Calculated properties

| crystal | symmetry | system | functional | remark | calculated bandgap energy [eV] | experiment |
|---|---|---|---|---|---|---|
| Tl3SO4F | P-43m | - | HSE | - | 3.49 | - |
| MgCdSSe | #25 | +0.8% biaxial strain in the (010) plane | DD-RSH-CAM | - | 3.14 | - |
| Ca2La4Ge2ON | #139 | - | HSE | - | 0.00 | - |
| In2Ga2PAs3 | #160 | +1% biaxial strain in the (10-10) plane | r²SCAN | doubtful: the gap is so narrow that the bands may be crossed or inverted | 0.08 | - |
| SnSi5C6 | #21 | - | DFT-LDA | - | 1.39 | - |
| AgTaTe3 | #63 | - | HSE | - | 0.00 | - |
| HfCuSn | #186 | +1% uniaxial strain along [1-100] | SCAN+rVV10 | - | 0.00 | - |
| InTe | #12 | - | HSE06+D3(BJ) | - | 1.32 | InTe (I4/mcm): band gap 0.22 eV (polycrystal, optical absorption) |
| Hg2Be2SSe3 | P3m1 | - | HSE | - | 0.92 | - |
| ZrVBr6 | #162 | at 1.5 GPa | PBEsol+SOC | - | 0.33 | - |
| TiNbAu | #129 | +0.8% uniaxial strain along [100] | r2SCAN+rVV10 | - | 0.00 | - |
| Ba2ZrTiO6 | #225 | - | PBE0 | - | 4.64 | Ba2ZrTiO6 (alloy, Pm-3m): band gap 3.3 eV (diffuse reflectance) |
| In2Ga2S3Se | P3m1 | at 4.5 GPa | r2SCAN50 | - | 3.78 | - |
| ordered Sc0.5Al0.5N | #166 | -1.6% uniaxial strain along [11-20] | HSE | - | 1.87 | - |
| CaV2O6 | #12 | - | DFT-LDA | - | 2.69 | - |
| Mg2CdZnTe4 | #115 | at 3 GPa | rMS-RPBEl | - | 1.94 | - |
| In4GaAs3Sb2 | #160 | - | HSE | - | 0.00 | - |
| NaInGeF6 | #149 | - | r2SCAN0+SOC | - | 5.78 | - |
| RhAsS | #198 | - | GGA-PBEsol | - | 1.22 | RhAsS (phase not stated): band gap 1.2 eV |
| KBO2 | #12 | - | DD-PBE0 | - | 9.33 | - |
| ScRhFeCd | F-43m | - | HSE | - | 0.00 | - |
| w-BN | #186 | +2.4% uniaxial strain along [11-20], other dimensions held | AM05 | - | 5.06 | unstrained BN (h-BN, P63/mmc): band gap 6.1 eV |
| TiZnAl2 | I4/mmm | - | HSE | - | 0.00 | - |
| BaTiP2 | #12 | - | DFT-LDA | - | 0.00 | - |